Ga3P2As in P3m1, +2.25% uniaxial strain along [0001]; GFN1-xTB (tight binding); volume per atom: 23.3 Å3/atom
zinc-blende BP in F-43m, uniaxial [111] strain of +3%; GFN1-xTB (tight binding); volume per atom: 12.2 Å3/atom; vs experimental value: unstrained BP (F-43m): volume 11.77 Å³/atom (diffraction)
ordered CdSe0.25Te0.75 in Cm, ε_biax = -1.2% in the (100) plane; DFT (PBE); volume per atom: 33.7 Å3/atom
InGaAlSb3 in P3m1; AM05; volume per atom: 31.3 Å3/atom
Pt2Mo-type Ni2V in Immm, ε_biax = -1% in the (100) plane; r2SCAN meta-GGA; volume per atom: 11.0 Å3/atom; vs experimental value: unstrained Ni2V (Immm): volume 11.57 Å³/atom (diffraction)
BiSb3Se2Te4 in Imm2, under 1 GPa; PET-MAD-S 1.6 (machine-learned potential); volume per atom: 29.9 Å3/atom
HfTiN2 in P-6m2; DFT (PBEsol); volume per atom: 10.7 Å3/atom
Cs2PbGeO4 in C2; r2SCAN meta-GGA; volume per atom: 24.7 Å3/atom